compound & symmetry & case & theory & remark & result & measured \\
\hline
ordered LaGa0.5In0.5O3 & P4/mmm, no. 123 & - & LDA & - & theoretical bandgap 1.7 eV & - \\
ordered Sn0.3125Ge0.4375Si0.25 & P3m1, no. 156 & +4.5% shear strain between [1-100] and [11-20] & GFN1-xTB (tight binding) & - & strain energy E_s 3.418 meV/atom; tangential stress 0.905 GPa & - \\
AlPd & R-3m, no. 166 & on the lattice of AuAl & r²SCAN & - & second-order elastic constant C13 61.50 GPa; second-order elastic constant C33 205.3 GPa; second-order elastic constant C44 36.99 GPa; Poisson's ratio from the Hill-averaged bulk and shear moduli 0.331; v_L (polycrystal) 4.077 km s⁻¹; transverse sound velocity v_t of the polycrystalline aggregate 2.048 km s⁻¹ & - \\
Sb2Se2Te & - & sheet & r²SCAN+D4 & - & theoretical lowest direct band-gap energy E_dir 1.212 eV & - \\
antimony trisulfide & - & sheet & HSE06 & - & E_vac − E_VBM 6.3 eV & - \\
PbSi2C3 & Imm2, no. 44 & - & PBEsol+D3(BJ) & - & hole effective mass (harmonic mean over directions) 0.843 mₑ & - \\
PtVSe4 & C2/m, no. 12 & -0.8% biaxial strain in the (100) plane & PBE+D3(BJ) & - & lattice parameter along the a axis 12.44 angstrom; b-axis lattice constant 3.526 angstrom; cell length c 6.248 angstrom; mass density 7.847 g/cc; average nearest-neighbor distance 2.504 angstrom; minimum distance from V to its nearest neighbors 2.500 angstrom & - \\
Ga3ScC3 & P-6m2, no. 187 & - & LDA & - & E_form 0.6 eV/atom & - \\
ordered Ge0.25Si0.75O2 & P-4, no. 81 & +1% uniaxial strain along [100] & GLLB-SC & doubtful & hole effective mass (harmonic mean over directions) 5.389 mₑ & - \\
MnNaP & P4/nmm, no. 129 & -1.5% biaxial strain in the (100) plane & GGA-PBE & - & density of states N(E) averaged over approximately E_F ± 0.2 eV 0.495 states/eV per atom; electron spin polarization in an energy window around E_F -33.45 %; largest local spin magnetic moment μ_spin 1.400 μB & unstrained MnNaP (P4/nmm): ordered moment = 3.63 μB (for Mn, at 15 K, by neutron diffraction) \\
ScB2N3 & R-3c, no. 167 & - & vdW-DF2 & - & theoretical bandgap 1.0 eV & - \\
VLiF6 & P2_1/c, no. 14 & - & PBE+U & - & lattice parameter along the a axis 5.355 angstrom; b-axis lattice constant 5.428 angstrom; cell length c 9.317 angstrom; angle β between the conventional lattice vectors a and c 125.1 ° & - \\
PbSiGe2 & R3m, no. 160 & -3% uniaxial strain along [1-100] & GGA-PBEsol & - & lattice parameter along the a axis 4.081 angstrom; cell length c 20.93 angstrom; mass density 6.157 g/cc; average nearest-neighbor distance 2.467 angstrom; minimum distance from Ge to its nearest neighbors 2.381 angstrom; distance from Ge to its farthest first-shell neighbor 2.737 angstrom & - \\
SnZrS4 & P-3m1, no. 164 & - & HSE06 & - & theoretical bandgap 1.6 eV & - \\
CoNaCs2F6 & Fm-3m, no. 225 & -1.5% uniaxial strain along [111], other dimensions held & GGA-PBEsol & - & average nearest-neighbor distance 2.203 angstrom; minimum distance from Co to its nearest neighbors 1.943 angstrom; distance from Co to its farthest first-shell neighbor 1.943 angstrom & - \\
LiZnH2 & P4/mmm & - & PET-OMAD-S (machine-learned potential) & - & lowest zone-centre optic mode frequency (negative when imaginary) -35.23 cm^-1 & - \\
TaReS4 & - & sheet & GGA-PBEsol & - & conduction band minimum below the vacuum level 4.4 eV & - \\
Sc2YN3 & I4/mmm & - & GGA-PBE & - & density of states N(E) averaged over approximately E_F ± 0.2 eV 0.020 states/eV per atom & - \\
CdI2-type nickel dioxide & - & -0.75% biaxial strain in the (0001) plane & HSE06 & - & theoretical lowest direct band-gap energy E_dir 2.640 eV & - \\
Ti2N2O & Cmc2_1, no. 36 & +2% uniaxial strain along [100] & GGA-PBEsol & - & strain energy E_s 2.163 meV/atom; uniaxial stress (+ tensile, − compressive) 2.203 GPa & - \\
In3PAsSb & Imm2, no. 44 & - & GGA-PBEsol & - & mass density 5.409 g/cc; average nearest-neighbor distance 2.640 angstrom; lattice parameter along the a axis 4.363 angstrom; b-axis lattice constant 4.364 angstrom; cell length c 18.45 angstrom; mean bond length between the In site and its 4 nearest neighbours 2.671 angstrom & - \\
4H-SiC & P63mc & -2.4% biaxial strain in the (0001) plane & GGA-PBEsol & - & hole effective mass (harmonic mean over directions) 0.741 mₑ; strain energy E_s 23.57 meV/atom; mean in-plane normal stress in the tension-positive convention -15.82 GPa & unstrained SiC (4H, P63mc): hole mass = 1 m_e (300 K) \\
zinc-blende GaAs & F-43m & +3% uniaxial strain along [110] & SevenNet-0 (machine-learned potential) & - & lowest zone-centre optic mode frequency (negative when imaginary) 211.4 cm^-1 & - \\
Au2LiH6 & P321, no. 150 & - & r²SCAN & - & density of states N(E) averaged over approximately E_F ± 0.2 eV 0.106 states/eV per atom & - \\
MoRhNi2 & P3m1 & - & LDA (VWN) & - & density of states N(E) averaged over approximately E_F ± 0.2 eV 1.273 states/eV per atom; Fermi-surface average of v_F 2.662 10⁵ m/s & - \\
LaCo2Si & R-3m & - & GGA-PBEsol & - & V/N 17 Å³ per atom & - \\
zirconium disulfide & P2_1/c, no. 14 & - & PET-OMAD-S (machine-learned potential) & - & energy difference ΔE with respect to the P42/nmc phase -165.9 meV/atom & - \\
ordered Hg0.25Cd0.75S0.5Se0.5 & Pmm2, no. 25 & - & GGA-PBEsol & - & elastic-constant Debye temperature T_D 183.8 K & - \\
TiAl & P4/nmm & +3% uniaxial strain along [110] & LDA & - & density of states N(E) averaged over approximately E_F ± 0.2 eV 0.961 states/eV per atom & - \\
bismuth ferrite & P4mm, no. 99 & at 1 GPa & r²SCAN & - & net magnetization 0.0 Bohr magnetons per atom & BiFeO3 (perovskite): saturation moment per atom = 0.01 μB (in a saturating field, 5 K, weak ferromagnetism of canted antiferromagnet, epitaxial film, SQUID magnetometry) \\
HfZr3Ti2N6 & P-3m1 & +2% uniaxial strain along [11-20] & GGA-PBEsol & - & lattice parameter along the a axis 3.146 angstrom; cell length c 15.24 angstrom; mass density 7.940 g/cc; average nearest-neighbor distance 2.188 angstrom; minimum distance from N to its nearest neighbors 2.141 angstrom; distance from N to its farthest first-shell neighbor 2.292 angstrom & - \\
AlCoBi2O6 & Pmm2, no. 25 & -0.8% biaxial strain in the (001) plane & rev-vdW-DF2 & not the ground state & V/N 13 Å³ per atom & - \\